Simulation summary

monoclinic hafnium titanium nitride (HfTi5N6) [P2/m], neutral missing N atom (v_N) (site 3 of 4), 24-atom cell
functional: DFT (PBEsol)
near-Fermi-level density of states (DOS, window half-width ≈ 0.4 eV): 0.402 states/eV per atom

monoclinic Nb2SeS3Br4 [Cm]
functional: r2SCAN+D3(BJ)
average spacing between adjacent layers: 6.473 angstrom

Bi2Sb4Te6Se3, sheet
functional: DFT (PBE)
remark: doubtful: it includes the strain energy of another functional's geometry
mixing energy relative to isostructural Bi2Sb4Te9 and Bi2Sb4Se9 sheets: 10.00 meV atom⁻¹

zinc-blende GaN, C substituting for N (C_N), 1 in 16
functional: r2SCAN meta-GGA
remark: doubtful
total spin moment per cell: 0.343 μ_B
largest atomic spin magnetic moment: 0.066 μ_B

cubic cadmium oxide (CdO) [F-43m]
functional: DFT (PBE)
lattice constant a: 5.154 angstrom

Hf2ZrC3 [C2/m]
functional: PET-OMat-S (machine-learned potential)
ΔEf: -1.0 eV/atom

β-Ga2Se3 [Cc], (010) surface, 17.5 Å film
functional: HSE06@PBE
valence band maximum below the vacuum level: 5.9 eV

1T-VTe2, 2D sheet, 4 layers
functional: vdW-DF-C09
near-Fermi-level density of states (DOS, window half-width ≈ 0.2 eV): 0.805 states/eV per atom
spin polarization ratio near the Fermi energy: 52.04 %
largest atomic spin magnetic moment: 1.185 μ_B

orthorhombic magnesium nickel fluoride (MgNiF4) [Cmmm], (1 0 0) facet, 6.6 Å film
functional: MACE-MPA-0 (machine-learned potential)
specific surface energy: 0.7 J/m2

monoclinic gallium aluminum nitride (GaAl2N3) [Cm]
functional: HSE06@PBE
theoretical largest gap near EF: 4.407 eV
theoretical HOMO-LUMO energy gap ΔEHL: 4.407 eV
experiment: GaAl2N3 (alloy, P63mc): band gap = 4.87 eV (film, optical transmittance and reflectance)

rhombohedral gallium aluminum antimonide (GaAlSb2) [R3m], (11-20) facet, 4.4 Å film
functional: HSE06 hybrid DFT
electron affinity χ: 3.6 eV

α-GeSe [Pnma], sheet, 2 layers
functional: HSE06@PBE
valence band maximum below the vacuum level: 4.8 eV
experiment: GeSe (orthorhombic layered, Pnma): ionisation energy = 5.48 eV (XPS)